We ran HSE06+D3 on ICl3 (iodine(III) chloride) (#2) (external pressure of 1.5 GPa) and found that its cell volume per atom is 28.5 Å^3/atom. Experiment gives ICl3 (P-1) at ambient pressure a volume of 30.47 Å³/atom (diffraction).
When CuGeSiP3 (#9) is calculated with DFT-r2SCAN, the cell volume per atom is 18.4 Å^3/atom.
We ran DFT-PBEsol on Gd2Pd6In (#164) ([0001] axis strained uniaxially by +0.75%) and found that its cell volume per atom is 18.6 Å^3/atom.
When C3H6N10O3 (#1) (external pressure of 2 GPa) is calculated with rVV10, the cell volume per atom is 8.6 Å^3/atom. Experiment gives C3H6N10O3 (P1) at ambient pressure a volume of 9.53 Å³/atom (296 K, diffraction).
We ran HSE06+D3(BJ) on C8H12O4 (#2) (external pressure of 2 GPa) and found that its cell volume per atom is 7.3 Å^3/atom. Experiment gives C8H12O4 (P-1) at ambient pressure a volume of 8.83 Å³/atom (296 K, diffraction).
We ran BEEF-vdW on TaRhCoZn (I-4m2) and found that its cell volume per atom is 14.1 Å^3/atom.
When ordered Cd0.125Hg0.125Zn0.75Te (#8) ([010] axis strained uniaxially by +3%) is calculated with DFT-r2SCAN, the cell volume per atom is 30.6 Å^3/atom.
When Lu2SSe2 (Immm) (+2% uniaxial strain along [001]) is calculated with DFT-r2SCAN, the cell volume per atom is 26.4 Å^3/atom.
We ran DFT-PBEsol on CaNi3CuB (#191) and found that its cell volume per atom is 12.3 Å^3/atom.
When TaPt (#221) is calculated with OFR2, the cell volume per atom is 16.6 Å^3/atom.
When WMg6 (Fm-3m) is calculated with PET-OMAD-S (machine-learned potential), the cell volume per atom is 21.4 Å^3/atom.
We ran MACE-MPA-0 (machine-learned potential) on Cu2HgGeOTe3 (Cm) and found that its cell volume per atom is 25.2 Å^3/atom.